AgPdCs<sub>2</sub>F<sub>6</sub> (#225) by PBE => mean atomic volume 18.2 Å³/atom
NbP (P-6m2) by revPBE => mean atomic volume 16.2 Å³/atom
CoCuSi4 (R-3m), +4.5% biaxial strain in the (0001) plane by PBEsol => mean atomic volume 14.2 Å³/atom
ZnMgPI (#156), pressure: 8 GPa by PBE => mean atomic volume 23.9 Å³/atom
Ga<sub>2</sub>Mn<sub>3</sub>Lu<sub>3</sub>Si (#174), -1% isotropic strain within the (0001) plane by PET-OMat-S (machine-learned potential) => mean atomic volume 18.1 Å³/atom; vs measured: unstrained Ga2Mn3Lu3Si (P-62m): volume = 18.78 Å³/atom (diffraction)
CdMgNF (#156), pressure: 6 GPa by MACE-MPA-0 (machine-learned potential) => mean atomic volume 14.9 Å³/atom
AlGaAsSb (#25) by PBEsol => mean atomic volume 25.8 Å³/atom
GaB<sub>3</sub>N<sub>3</sub>As (#8) by LDA => mean atomic volume 11.6 Å³/atom
Ge<sub>7</sub>Se<sub>6</sub>Te (#12) by PBEsol => mean atomic volume 22.1 Å³/atom
VMnC<sub>2</sub> (#187), -1% uniaxial deformation along [0001] by PBEsol => mean atomic volume 8.2 Å³/atom
TaNb3P4 (C2), +1.5% uniaxial strain along [100] by WC => mean atomic volume 15.8 Å³/atom
AlLaO<sub>3</sub> (#156) by MACE-MPA-0+D3(BJ) (machine-learned potential) => mean atomic volume 13.1 Å³/atom; vs measured: AlLaO3 (Pm-3m): volume = 11.11 Å³/atom (diffraction)